DFT results

Ge2SiSb3 (C2/m) was studied in r2SCAN+D4, where its κph,a (300 K, r2SCAN BTE) equals 3.72 W/m·K, its b-axis lattice thermal conductivity at 300 K from the Boltzmann transport equation with r2SCAN equals 17.37 W/m·K, its lattice thermal conductivity κL in the c direction at 300 K from the phonon BTE with the r2SCAN functional equals 4.96 W/m·K, its four-phonon contribution to the total scattering rate of heat-carrying phonons at 300 K (BTE, r2SCAN) equals 7.0 %, its phonon MFP at 50% of cumulative κL at 300 K from the Boltzmann transport equation with r2SCAN equals 90.6 nm and its κL (avg., isotopically pure, 300 K, r2SCAN-BTE) equals 9.34 W/m·K.

Within HSE06+D3, NiNa2S2 (Cmc21) is found to have a maximum phonon frequency ω_max at Γ (HSE06, no NAC) of 404 cm-1, an absolute Raman efficiency of the dominant line above 50 cm⁻¹ at the HSE06 level of 214.8 10⁻⁹ per cm and steradian, a strongest-peak-to-total Raman area ratio A_peak/A_total (HSE06) of 29 %, a total Raman scattering efficiency above 50 cm⁻¹ (HSE06, LO modes excluded) of 729.1 10⁻⁹ per cm and steradian and a frequency of the highest-intensity Raman-active mode at the HSE06 level of 362 cm-1.

AgCuZnSnTe4 (I-4) (temperature: 300) was studied in r2SCAN, where its lattice thermal conductivity along the most conductive direction at 300 K (BTE, r2SCAN) equals 3.53 W/m·K, its κL (avg., isotopically pure, 300 K, r2SCAN-BTE) equals 3.50 W/m·K, its four-phonon contribution to the total scattering rate of heat-carrying phonons at 300 K (BTE, r2SCAN) equals 19.7 %, its phonon MFP at 50% of cumulative κL at 300 K from the Boltzmann transport equation with r2SCAN equals 130.0 nm, its κph,a (300 K, r2SCAN BTE) equals 3.53 W/m·K and its b-axis lattice thermal conductivity at 300 K from the Boltzmann transport equation with r2SCAN equals 3.53 W/m·K.

The (11-22) surface of ZrGe2O6 (P-31m) was studied in r2SCAN+rVV10, where its surface energy γ equals 1.71 J/m^2.

In experiments on AlSb (F-43m), the thermal conductivity is 0.57 W/(cm K) (300 K, lattice part). B3 AlSb was studied in Boltzmann equation in r2SCAN, where its relative coherence contribution to the lattice thermal conductivity at 300 K (BTE, r2SCAN) equals 0.41 %, its lattice thermal conductivity anisotropy ratio κ_max/κ_min at 300 K (BTE, r2SCAN) equals 1.00, its minimum over directions of the lattice thermal conductivity κl at 300 K from r2SCAN Boltzmann transport equals 61.35 W/m·K, its mean relative spectral width of the phonon modes at 300 K from Boltzmann transport theory at the r²SCAN level equals 0.17 % and its directionally averaged lattice contribution to the thermal conductivity at 300 K (DFT, r2SCAN) equals 61.35 W/m·K.

Ni2P (P-62m) was studied in r2SCAN, where its elastic shear modulus equals 44 GPa and its Young's modulus equals 122 GPa.

The (100) face of Sn2InAgBa (I4mm) was studied in r2SCAN, where its surface energy γ equals 0.56 J/m^2.

normal spinel Ga2CoO4 was studied in r2SCAN+U, where its largest site-resolved magnetic moment equals 2.52 Bohr magnetons, its saturation magnetisation μ_0M_s equals 0.00 T and its lowest energy among non-FM spin configurations, referenced to FM equals -9 meV per magnetic atom.

NbNi2B2 (C2/m) was studied in r2SCAN, where its ρ_calc equals 7.72 g/cm^3, its energy relative to competing phases equals 158 meV per atom, its energy of cohesion equals 6.03 eV atom⁻¹ and its DOS at the Fermi level equals 0.50 per eV per atom.

Within r2SCAN with the gap of HSE06, with independent particles, BaBi2Ta2O9 (Fmm2) is found to have an optical constant k of the film at 248 nm of 0.13 and a Re(ñ) of the film at 248 nm of 2.91.

Within r2SCAN+rVV10, ZnCu2GeTe2S2 (P21212) is found to have a ΔEf of -0.33 eV atom⁻¹.

Al3LuC3 (Pbca) was studied in r2SCAN, where its volume per atom equals 12.1 Å3/atom.

Within HSE06, Zn4OTe3 (P-43m) is found to have a calculated E_gap of 0.30 eV.

V2CaO6 (Pbcn) was studied in r2SCAN, where its ρ_calc equals 3.89 g/cm^3, its energy relative to competing phases equals 10 meV per atom and its energy of cohesion equals 5.97 eV atom⁻¹.

Sn2Te2Se (R-3m) was studied in r2SCAN+rVV10, where its net spin moment equals 0.00 μB/atom.

Within HSE06, Cu3NdS3 (P-31m) is found to have a ρ_calc of 5.49 g/cm^3 and an energy relative to competing phases of 7 meV per atom.

Experiment gives AgCN (R3m) a highest zone-centre phonon of 2164 cm⁻¹ (powder, infrared spectroscopy). AgCN (R3m) was studied in r2SCAN+rVV10, where its highest zone-centre vibrational wavenumber excluding the longitudinal-optical (LO) shift equals 2211 cm-1, its dominant Raman peak position (120–400 cm⁻¹ window) equals 286 cm-1, its absolute Raman efficiency of the dominant line in the 120–400 cm⁻¹ window equals 237.1 10⁻⁹ per cm and steradian, its peak area of the strongest Raman mode in the 120–400 cm⁻¹ region normalized to the area of the entire spectrum equals 21 % and its total Raman efficiency S_tot in the 120–400 cm⁻¹ window without LO lines equals 237.1 10⁻⁹ per cm and steradian.

Within the bands' velocities (r2SCAN, with PBEsol's spin-orbit correction), ordered Mg0.5Hg0.5 (Pm-3m) is found to have a ħω_p (r²SCAN) of 8.93 eV.

Within r2SCAN, the (100) surface of Cu2SiTe2Se (Cmc21) is found to have a valence band maximum below the vacuum level of 4.68 eV.

Within HSE06, KZn4Sb3O12 (R3) is found to have a calculated E_gap of 3.67 eV.

Within r2SCAN, chalcopyrite AlAgS2 is found to have a lattice thermal conductivity along the most conductive direction at 300 K (BTE, r2SCAN) of 1.20 W/m·K.

GaLa3O6 (Cmc21) was studied in Boltzmann equation in the hybrid HSE06, where its coherence fraction κC/κL at 300 K (HSE06, BTE) equals 14.01 %, its max/min LTC anisotropy at 300 K (DFT-HSE06 + BTE) equals 1.74, its smallest eigenvalue of the HSE06 κl tensor at 300 K equals 2.04 W/m·K, its mode-averaged relative phonon linewidth ⟨Γ/ω⟩ (HSE06 + BTE, 300 K) equals 2.80 % and its direction-averaged lattice thermal conductivity κ_lat at 300 K from the HSE06 phonon BTE equals 2.73 W/m·K.

Within r2SCAN, Pt5La (P6/mmm) is found to have a ΔEf of -0.82 eV atom⁻¹.

Within HSE06, Ti4NdSr2NaO12 (P-42m) (remark: 4f levels left out) is found to have a calculated lowest direct bandgap of 3.51 eV and a calculated band gap in the presence of spin-orbit coupling of 3.47 eV.